L12 AuPd3 [#221], (110) in-plane biaxial strain of -1% by r2SCAN meta-GGA -> V/N 15.5 Å^3/atom
PbSeO3, nanosheet, strained +0.75% along both in-plane axes by DFT (PBEsol) -> electron effective mass 1.06 m₀
orthorhombic GaScYN3 [#44] by DFT (PBEsol) -> harmonic average of the effective mass of holes over crystal directions 0.591 m₀
Sc2InN3 [P-3m1], +1.2% biaxial strain in the (0001) plane by DFT (PBE) -> calculated lowest direct bandgap 2.211 eV
SnGe4Si [Imm2], +1% biaxial strain in the (001) plane by DFT (PBE) (remark: doubtful) -> E_strain 1.595 meV/atom
cubic Mo [#229] by LAK -> N(E) within ~0.2 eV of EF 0.531 states/eV per atom, Fermi velocity averaged over the Fermi surface 8.534 10⁵ m/s
rhombohedral Ga2Al2NP3 [#160], at p = 3 GPa by MACE-MPA-0 (machine-learned potential) -> V/N 18.0 Å^3/atom
LiCaBi [F-43m] by DFT-LDA -> ρ_calc 4.844 g/cm³, mean nearest-neighbour distance 3.055 Å, lattice constant a 7.054 Å, average nearest-neighbor distance at the 4-coordinate Ca site 3.055 Å
cubic AgNaO [#216], (001) in-plane biaxial strain of -1% by PET-MAD-S 1.6 (machine-learned potential) (remark: without LO-TO splitting) -> highest optical phonon frequency at Γ 256 1/cm
Ni3Fe [Fm-3m] by DFT (PBE) -> V/N 11.2 Å^3/atom; vs observed: Ni3Fe (Pm-3m): volume 11.14 Å³/atom (diffraction)
tetragonal ZnO [#136] by DFT-LDA -> formation energy per atom -1.61 eV atom⁻¹; vs observed: ZnO (P63mc): formation enthalpy -83.17 kcal/mol (powder, 298 K, inactive, BET 0.5 m2/g)
rhombohedral Ge2Si3C3Sn2 [#160], under biaxial strain of +2.4% in the (0001) plane, other dimensions fixed by DFT (PBE) -> N(E) within ~0.2 eV of EF 0.096 states/eV per atom, E_strain 13.92 meV/atom, direction-averaged in-plane stress σip (positive for tension) 5.220 GPa